Crystal & Symmetry & System & experimental value & Method & Remark & Result \\
\hline
Sc3AlO6 & P-3m1 & - & - & DFT-HSE06 & - & formation energy per atom -3.3 eV atom⁻¹ \\
tetragonal BNbO4 & I-4, tetragonal & - & BNbO4 (I41/amd): volume = 8.81 Å³/atom (diffraction) & PET-OMat-S (machine-learned potential) & - & average volume per atom 19 Å3/atom \\
rhombohedral ordered InTe0.5Se0.25S0.25 & R3m, rhombohedral & - & - & r²SCAN+rVV10 & - & average volume per atom 32 Å3/atom \\
Sn5PbS2Se2Te2 & Amm2 & - & - & DFT-PBEsol & doubtful: the gap is so narrow that the bands may be inverted & hole effective mass m_h* harmonically averaged over directions 0.191 mₑ \\
orthorhombic CaLaNiCu intermetallic & Amm2, orthorhombic & - & - & HSE12s & - & average volume per atom 24 Å3/atom \\
hexagonal Cr3SnGe2 (chromium tin germanide) & P6/mmm, hexagonal & - & - & DFT-PBEsol & - & formation energy per atom 0.0 eV atom⁻¹ \\
orthorhombic Ga6PAs5 & C222, orthorhombic & - & - & DFT (LDA) & - & average volume per atom 22 Å3/atom \\
K2NiF2Br2 & C2/m & - & - & DFT-r2SCAN & - & formation energy per atom -2.1 eV atom⁻¹ \\
cubic MgY3N (magnesium yttrium nitride) & Pm-3m, cubic & - & - & SCAN & - & formation energy per atom -0.9 eV atom⁻¹ \\
HgNi & Pm-3m & -0.75% biaxial strain in the (001) plane & - & DFT-HSE06 & - & lowest q = 0 optical phonon frequency ν_opt (minus sign if imaginary) 176.2 cm-1 \\
orthorhombic AgCrO2 (silver chromium oxide) & Cmcm, orthorhombic & - & - & DFT-PBEsol & - & total magnetic moment per atom 0.0 Bohr magnetons per atom \\
tetragonal Zr2Au3 intermetallic & P4/nmm, tetragonal & - & - & DFT-PBEsol & - & formation energy per atom -0.6 eV atom⁻¹ \\